Simulation summary

Calculations on AuF2 in Cmce (+1% uniaxial strain along [001]) with r2SCAN+D3(BJ) yield a volume of 15.2 Å³/atom.
With r2SCAN-L, we obtain for SiGeO4 in Cc a volume of 15.5 Å³/atom.
With DFT-PBEsol, we obtain for the calcium lanthanum zirconium oxide CaLa2ZrO6 in R3, No. 146 a volume of 14.7 Å³/atom.
Measurements on As (Cmce) find a volume of 22.43 Å³/atom (diffraction). Calculations on As in R-3m with HSE06+D3(BJ) yield a volume of 25.3 Å³/atom.
Calculations on the indium gallium nitride In2GaN3 in P-3m1, No. 164 (pressurized to 20 GPa) with DFT-r2SCAN yield a volume of 10.7 Å³/atom.
With DFT-PBEsol, we obtain for CdZn3SeTe3 in R3m, No. 160 (pressurized to 2 GPa) a volume of 27.0 Å³/atom.
With DFT-r2SCAN, we obtain for SrMg2P2 in P-3m1 (+0.8% uniaxial strain along [0001]) a volume of 23.3 Å³/atom.
Measurements on unstrained ZnO (P63mc) find a volume of 11.80 Å³/atom (diffraction). Calculations on rock salt ZnO (-1% strain applied along the [001] axis) with TPSS yield a volume of 9.9 Å³/atom.
Calculations on the scandium indium aluminum nitride Sc2In2AlN5 in C2/m, No. 12 with PET-OMat-S (machine-learned potential) yield a volume of 11.6 Å³/atom.
Experiment gives BiSBr (Pnma) a volume of 26.00 Å³/atom (diffraction). With DFT (LDA), we obtain for BiSBr in P3m1 a volume of 27.9 Å³/atom.
With PET-MAD-S 1.6+D3(BJ) (machine-learned potential), we obtain for BAl4As4Sb in Imm2 a volume of 21.8 Å³/atom.
With DFT (LDA), we obtain for PdAuZn intermetallic in Cm, No. 8 ((001) plane strained biaxially by -2.25%) a volume of 14.2 Å³/atom.
Calculations on ordered PbSe0.2Te0.8 in C2/m, No. 12 with GFN1-xTB (tight binding) yield a volume of 29.2 Å³/atom.
With vdW-DF-cx, we obtain for Au2SiTe3 in Cmc2_1, No. 36 a volume of 28.5 Å³/atom.
Calculations on Mg2PbSiSb4 in I-4 with optB88-vdW yield a volume of 33.9 Å³/atom.
Calculations on CaO2 in Cmcm with LDA+SOC yield a volume of 13.1 Å³/atom.
When unstrained CdS (F-43m) is measured, the volume is 24.81 Å³/atom (diffraction). With PBEsol+D3, we obtain for rock salt CdS (-1% strain applied along the [111] axis) a volume of 19.3 Å³/atom.
Calculations on the magnesium cadmium zinc oxide Mg2CdZnO4 in R-3m, No. 166 (pressurized to 5 GPa) with DFT-PBEsol yield a volume of 10.1 Å³/atom.
Calculations on Y2ZrRh3 intermetallic in P-3m1, No. 164 with DFT (LDA) yield a volume of 18.2 Å³/atom.
With SevenNet-0 (machine-learned potential), we obtain for the chromium hafnium arsenide CrHfAs2 in P-3m1, No. 164 a volume of 18.6 Å³/atom.
Calculations on Ga2Te5 in Cmc21 with r2SCAN+D3(BJ) yield a volume of 32.4 Å³/atom.
Calculations on Al5P2AsN2 in I-4m2, No. 119 with PET-MAD-S 1.6 (machine-learned potential) yield a volume of 16.1 Å³/atom.
As measured, NaPN2 (I-42d) has a volume of 10.78 Å³/atom (diffraction). With DFT-PBEsol, we obtain for NaPN2 in Fd-3m a volume of 12.6 Å³/atom.
With DFT-r2SCAN, we obtain for IrPd2Zn intermetallic in I4/mmm, No. 139 a volume of 14.3 Å³/atom.
Calculations on Al2B3As3Sb2 in Imm2, No. 44 (pressurized to 16 GPa) with DFT-r2SCAN (remark: doubtful: the k-mesh, or the interpolation on it, may be too coarse) yield a volume of 16.6 Å³/atom.
With DFT-HSE06, we obtain for AgCuGa2O4 in P-6m2 (-3.6% biaxial strain in the (0001) plane) a volume of 10.8 Å³/atom.
With DFT (LDA), we obtain for NbWSSe3 in P3m1, No. 156 a volume of 19.4 Å³/atom.
Calculations on KTlCd2F4Cl2 in I4mm, No. 107 (pressurized to 1 GPa) with DFT-PBEsol yield a volume of 20.2 Å³/atom.
Calculations on the tantalum cadmium chloride Ta2CdCl6 in C2/m, No. 12 with HSE06+D3(BJ) yield a volume of 22.7 Å³/atom.
With rVV10, we obtain for I8BrCl3 in P1, No. 1 a volume of 39.0 Å³/atom.
With PET-OMAD-S (machine-learned potential), we obtain for the barium magnesium silicide BaMgSi3 in I-4m2, No. 119 (remark: doubtful: it relaxed to a cell whose proportions differ from the given one's by over 8%) a volume of 21.6 Å³/atom.
Experimentally, SrHfF6 (P21/c) has a volume of 15.94 Å³/atom (293 K, diffraction). With DFT (LDA), we obtain for the strontium hafnium fluoride SrHfF6 in R-3m, No. 166 a volume of 13.2 Å³/atom.